Task: estimate the PBE0@PBE result for K₃NbO₈ in I4̄2m, #121.
Answer: computed E_gap 5.87 eV

Task: estimate the DFT-r2SCAN result for PbSi₅Ge₆ in Pmm2, #25 (remark: doubtful: so small a gap may close between the k-points).
Answer: computed E_gap 0.06 eV

Q: What does DFT-r2SCAN give for Ca₂AsCl in P3m1, #156?
A: The computed E_gap is 2.11 eV.

Task: estimate the DFT-r2SCAN result for GaBSb₂ in C2/m, #12 (remark: doubtful).
Answer: avg. Fermi velocity vF 10.70 10⁵ m/s

Task: estimate the SevenNet-l3i5 (machine-learned potential) result for BaSrNb₂O₆ in P4/mmm, #123 (+3% biaxial strain in the (100) plane).
Answer: energy difference ΔE with respect to the unstrained lattice 25.44 meV per atom and average of the two in-plane principal stresses (tension taken as positive) 9.221 GPa

Task: estimate the WC result for In6AlP4As3 in R3m.
Answer: atomic volume 26.2 Å3/atom

Task: estimate the HSE03 result for a sheet of ScCl₃ (scandium trichloride) (on the lattice of FeCl3).
Answer: CBM depth below vacuum 3.87 eV

Q: What does LDA+SOC give for a sheet of PtSSe (remark: doubtful)?
A: The ionization potential is 6.37 eV.

Q: What does DFT-r2SCAN give for Ca₂ZnN₂ in I4/mmm, #139 (+2.4% uniaxial strain along [110])?
A: The static k value is 15.0.

Task: estimate the PET-MAD-S 1.6+D3(BJ) (machine-learned potential) result for BiTeI (bismuth tellurium iodide) in P6₃mc, #186.
Answer: lowest zone-center optical phonon frequency (negative if imaginary) 18.25 cm⁻¹

Task: estimate the PW91 result for ordered InP₀.₅As₀.₅ in P3m1, #156 (-1% uniaxial strain along [0001]).
Answer: computed E_gap 0.16 eV

Task: estimate the PBE+U result for Rb2CaMnF6 in P4/mmm.
Answer: magnetization M 0.00 μ_B/atom

Task: estimate the DFT-PBE result for tetragonal zirconium(IV) oxide (+3% biaxial strain in the (001) plane).
Answer: lowest zone-center optical phonon frequency (negative if imaginary) -62.72 cm⁻¹, average high-frequency dielectric constant 5.566, n_avg (long-wavelength limit, mean over directions) 2.359 and double refraction (ne − no) -0.233
Experiment gives ZrO2 (tetragonal, P42/nmc) a refractive index of 2.05 (film, visible region, approximate). Experiment gives unstrained ZrO2 (baddeleyite, P21/c) a size of the birefringence of 0.07 (greatest minus least index). Experiment gives unstrained ZrO2 (tetragonal, P42/nmc) an electronic permittivity of 4.9 (orientation average).

Task: estimate the MEAM (force field) result for Mn3Fe9Co4 in Pmmm (+0.75% uniaxial strain along [001]).
Answer: energy difference ΔE with respect to the unstrained lattice 0.213 meV per atom and stress along the uniaxial loading direction (positive for tension) 0.771 GPa

Task: estimate the DFT (LDA) result for RhCo₂Ni in Pmm2, #25 (remark: doubtful: it includes the strain energy of another functional's geometry).
Answer: enthalpy of formation 0.09 eV per atom

Q: What does DFT-r2SCAN give for CsSnCl₂Br perovskite in P4/mmm, #123 (+3% biaxial strain in the (001) plane, other dimensions held)?
A: The average of the two in-plane principal stresses (tension taken as positive) is 1.656 GPa.

Q: What does DFT (LDA) give for rock-salt strontium monosulfide?
A: The average electron effective mass is 0.41 m0.

Task: estimate the DFT-PBEsol result for LuPb2AsSe6 in P4/mmm.
Answer: N(E) within ~0.2 eV of EF 0.649 states/eV per atom

Task: estimate the DFT-PBE result for WIr3O8 in R-3 (remark: doubtful: it includes the strain energy of another functional's geometry).
Answer: enthalpy of formation -1.01 eV per atom

Q: What does DFT-PBEsol give for GaAlPSb in R3m (-2.25% biaxial strain in the (0001) plane) (remark: doubtful: the average over energy may be far from the value at the Fermi level itself, and can even change the other way)?
A: The N(E) within ~0.2 eV of EF is 0.043 states/eV per atom.

Q: What does DFT-PBE give for TiCoGe in P6̄2m, #189?
A: The lattice constant a is 6.176 Å, the lattice parameter c is 3.754 Å, the volumetric mass density is 7.207 g/cm^3, the mean distance to the closest neighbouring atom is 2.469 Å, the smallest first-neighbour distance of germanium is 2.390 Å and the distance from germanium to the furthest atom in its first coordination sphere is 2.668 Å.
When it is measured, a = 6.222, c = 3.727 Å (Fe2P type, hexagonal, X-ray diffraction).

Task: estimate the DFT-PBEsol result for wurtzite GaN in P63mc (-0.5% biaxial strain in the (0001) plane).
Answer: computed direct band gap 1.923 eV
Measurements on unstrained GaN (wurtzite, P63mc) find a band gap of 3.4 eV (optical).

Q: What does DFT (LDA) give for ordered GeS₀.₂₅Se₀.₇₅ in Cc, #9?
A: The directionally averaged hole effective mass (harmonic mean) is 0.614 m0.

Task: estimate the vdW-DF2 result for ordered CoSi₀.₅Ge₀.₅ in P4/mmm, #123 (+2% uniaxial strain along [110], other dimensions held).
Answer: N(E) within ~0.2 eV of EF 0.725 states/eV per atom, avg. Fermi velocity vF 3.117 10⁵ m/s, spin polarisation near the Fermi level -49.24 % and highest spin moment of any atom 0.669 μB

Q: What does DFT-PBE give for CoRu₂ in P3̄m1, #164?
A: The magnetization M is 0.33 μ_B/atom.

Q: What does DFT-PBEsol give for HfPt₆Si₆ in P6/mmm, #191 (at 10 GPa)?
A: The lattice constant a is 5.357 Å, the lattice parameter c is 7.656 Å, the volumetric mass density is 13.25 g/cm^3 and the mean distance to the closest neighbouring atom is 2.460 Å.

Task: estimate the SevenNet-l3i5 (machine-learned potential) result for ZnCdGa₄O₈ in F4̄3m, #216 (-4.5% biaxial strain in the (001) plane).
Answer: atomic volume 11.1 Å3/atom

Task: estimate the PBE0@PBE result for AuAlSe₂ in Pmn2₁, #31 (+1.2% uniaxial strain along [100]) (remark: doubtful: the k-points may have missed a band edge, or a crossing of bands).
Answer: computed E_gap 1.71 eV

Q: What does DFT-r2SCAN give for Se (elemental selenium) in C2/m, #12 (at 1.5 GPa)?
A: The distance from selenium to the furthest atom in its first coordination sphere is 3.092 Å and the ΔV/V is -2.599 %.

Q: What does DFT-PBEsol give for Fe₄Co in I4/mmm, #139?
A: The spin polarisation near the Fermi level is 22.41 % and the highest spin moment of any atom is 2.549 μB.

Q: What does optB86b-vdW give for CdMn₃Te₄ in P3̄m1, #164 (remark: doubtful)?
A: The N(E) within ~0.2 eV of EF is 0.271 states/eV per atom and the spin polarisation near the Fermi level is 8.28 %.

Task: estimate the DFT-PBE result for Co (cobalt metal) in Fm3̄m, #225.
Answer: compression modulus 210 GPa
In experiments on Co (Fm-3m), the bulk modulus is 187 GPa (fcc).